DFT results

LiCuO2 (C2/m) | r2SCAN+U+rVV10 | calculated band gap: 0.86 eV
Nb2O3 (P-1) | r²SCAN | net magnetic moment: 0.00 μB/atom
L12 Pt3Sn, (2 2 1) slab | PBEsol | work function: 4.90 eV
CaCdBe(SO4)F4 (I-4m2), (1 0 0) slab | r²SCAN | surface energy: 0.40 J/m2
BaRhAl4 (Pmma), (001) surface | r²SCAN | work function: 1.94 eV
LuCuTeSe (P3m1) | r²SCAN | formation energy: -1.17 eV/atom
Sc3SbTe (Pnma) | PBEsol | formation energy: -0.95 eV/atom
HfO2 (R-3) | r²SCAN | volume: 12.4 Å³/atom; vs experiment: HfO2 (P21/c): volume = 11.53 Å³/atom (diffraction)
LiLu2CuSe4 (Pm) | r2SCAN+rVV10 | binding energy of a hydrogen-like donor: 66.2 meV | orbital radius of a hydrogen-like donor: 8.5 Å | static permittivity that screens a point charge: 13.0
Ni3Ga3Ge2 (R3m) | r²SCAN | density: 7.77 g/cm³ | cohesive energy: 4.07 eV/atom | states at Fermi level: 0.268 per eV per atom
Co4Al3Si (P4/mmm), (1 1 0) slab | BEEF-vdW, on RPBE's structures | adsorption energy of COOH by BEEF-vdW: -1.38 eV | adsorption energy of COOH less that of HCOO by BEEF-vdW: 0.42 eV | adsorption energy of HCOO by BEEF-vdW: -1.80 eV
IrBi2 (Pa-3) | r²SCAN | density: 13.58 g/cm³ | energy above competing phases: 113 meV/atom | cohesive energy: 3.84 eV/atom | states at Fermi level: 0.92 per eV per atom
Ir2GaAs (Pmn2_1) | r2SCAN+rVV10 | calculated band gap: 0.00 eV
In2SeS2 (Cc) | r2SCAN+rVV10 | net magnetic moment: 0.00 μB/atom
Ni6Ta2Mo2O17 (R32) | r2SCAN+U+rVV10 | density: 6.20 g/cm³ | energy above competing phases: 55 meV/atom
Cs11Sb3O12(O2) (P1), spin polarisation off | r²SCAN | formation energy: -1.60 eV/atom
SiPN3 (Cc) | HSE06 | calculated least direct gap: 5.84 eV
TaNb2O6 (P-42_1m) | r²SCAN (remark: the magnetic order is undecided) | largest atomic moment: 0.20 μB | magnetisation: 0.00 T | size of the spin polarisation at Fermi level: 0.00 % | lead of parallel spins over the best other order: -1 meV per magnetic atom
SrBi6O4(PO4)4 (P-1) | r²SCAN | formation energy: -2.10 eV/atom
TiNb3O4 (Pm-3n) | r²SCAN | formation energy: -2.37 eV/atom
Mg13Cd4Al12 (I-43m) | r²SCAN | density: 3.14 g/cm³ | energy above competing phases: 66 meV/atom | cohesive energy: 2.38 eV/atom | states at Fermi level: 0.30 per eV per atom
BaPd (P6_3/mmc), (10-10) slab | r²SCAN | work function: 1.85 eV
W9Tc11Zn3Si37 (P4mm) | r²SCAN | volume: 13.1 Å³/atom
ErScNi (Pmc2_1) | r²SCAN | density: 7.36 g/cm³ | energy above competing phases: 23 meV/atom | states at Fermi level: 0.94 per eV per atom
KNaCaLu4O8 (P2_1/m), compare: mixture | PBEsol against the same mixture relaxed again | energy in PBEsol above the mixture of its competing phases: 39 meV per atom
Ba4Sr5Mn8TiO27 (R3m) | r2SCAN+U | volume: 13.0 Å³/atom
Ag11GaMoAs3Se16 (Pm), (1 0 -1) slab | r2SCAN+rVV10 (remark: perhaps lowered by a distortion) | surface energy: 0.36 J/m2
CaMnF4 (P2_1/c) | PBEsol | density: 3.74 g/cm³ | energy above competing phases: 19 meV/atom
Fe5Ga2Si (I4/mmm) | r²SCAN | largest atomic moment: 2.62 μB | magnetisation: 0.00 T | size of the spin polarisation at Fermi level: 0.00 % | lead of parallel spins over the best other order: -37 meV per magnetic atom
zinc-blende LiF (F-43m), ion: Li, by: vacancy, directions: 3 | a learned potential (on structures that it relaxed and DFT didn't) | migration barrier for Li by vacancies in all three directions, by a learned potential: 0.40 eV
MgSi2B12 (Cm) | r²SCAN | volume: 9.5 Å³/atom; vs experiment: MgSi2B12 (Pnma): volume = 9.35 Å³/atom (diffraction)
C1b MnNiSb, (1 1 0) slab | learned potential, on a structure that it relaxed and DFT didn't | adsorption energy of H by a learned potential, on a structure that it relaxed and DFT didn't: -0.50 eV